formula & symmetry & case & method & remark & result & experiment \\
\hline
Ag$_2$PbAsI & P3m1 & - & DFT (PBE) & - & formation energy -0.1 eV per atom & - \\
rutile-type ZrO2 & P42/mnm & - & DFT (PBEsol) & - & volume 13 Å³ per atom & ZrO2 (P21/c): volume = 11.70 Å³/atom (diffraction) \\
SnGe2SiS5 & Cm & - & MACE-MPA-0 (machine-learned potential) & - & formation energy -0.3 eV per atom & - \\
Ca$_2$MnCr$_3$O$_9$ & P2$_1$/m & - & DFT (r2SCAN) & - & magnetic moment 0.7 μB per atom & - \\
MoNiP$_2$ & P$\bar{3}$m1 & ε$_{biax}$ = +1.6% in the (0001) plane & DFT (PBEsol) & - & density of states within about 0.2 eV of the Fermi level 0.288 states/eV per atom; energy relative to the unstrained cell 6.799 meV/atom; mean in-plane stress, positive in tension 5.248 GPa & - \\
BaSbCl & Cc & +1.5% uniaxial strain along [010], other dimensions held & SevenNet-0+D3(BJ) (machine-learned potential) & doubtful: it relaxed to a cell whose proportions differ from the given one's by over 8% & energy relative to the unstrained cell 0.787 meV/atom; uniaxial stress, positive in tension 0.475 GPa & - \\
ScYN2 & P3m1 & on the lattice of ScInN2 & DFT (PBEsol) & - & mean distance to the nearest neighbour 2.081 Å; mean distance from the Y site to its 4 nearest neighbours 2.177 Å & - \\
SrFeNO$_2$ & P4/mmm & - & DFT (r2SCAN) & - & magnetic moment 0.6 μB per atom & - \\
CsKSnCl$_6$ & F$\bar{4}$3m & -2.4% [001] uniaxial strain & HSE06@PBE & - & calculated smallest direct gap 3.808 eV & - \\
TiBiAl2O6 & P4/mmm & - & DFT (PBE) & - & density of states within about 0.2 eV of the Fermi level 0.223 states/eV per atom; spin polarisation near the Fermi level 99.96 %; largest spin moment on one atom 0.898 μB & - \\
wurtzite Si$_{0.5}$Ge$_{0.5}$ & P6$_3$mc & ε$_{biax}$ = +2.4% in the (11$\bar{2}$0) plane & DFT (PBEsol) & - & strain normal to the (11-20) plane -0.958 % & - \\
ordered GaSe$_{0.5}$S$_{0.5}$ & R3m & - & PBE+D3(BJ) & - & lattice constant a 3.682 Å; lattice constant c 23.43 Å; density 4.536 g/cm³; mean distance to the nearest neighbour 2.409 Å; shortest distance from S to its first shell of neighbours 2.371 Å; longest distance from S to its first shell of neighbours 2.371 Å & - \\
ordered ZnS$_{0.625}$Se$_{0.375}$ & P3m1 & - & SCAN & doubtful: it includes the strain energy of another functional's geometry & formation energy -0.9 eV per atom & - \\
rutile RuO$_2$ & - & - & DFT (PBEsol) & without LO-TO splitting & highest zone-center phonon 717 cm⁻¹ & highest zone-centre phonon = 716 cm⁻¹ (rutile, single crystal, B2g, highest of Raman-active modes only, Raman scattering) \\
ScVSiGe & Pmc2$_1$ & ε$_{biax}$ = -2.4% in the (100) plane & DFT (PBEsol) & doubtful & density of states within about 0.2 eV of the Fermi level 0.362 states/eV per atom & - \\
Cu$_2$SiO$_4$ & I4$_1$/amd & - & DFT (PBE) & - & lattice constant a 5.392 Å; lattice constant c 11.12 Å; density 4.502 g/cm³; mean distance to the nearest neighbour 1.737 Å; shortest distance from O to its first shell of neighbours 1.653 Å; longest distance from O to its first shell of neighbours 1.653 Å & - \\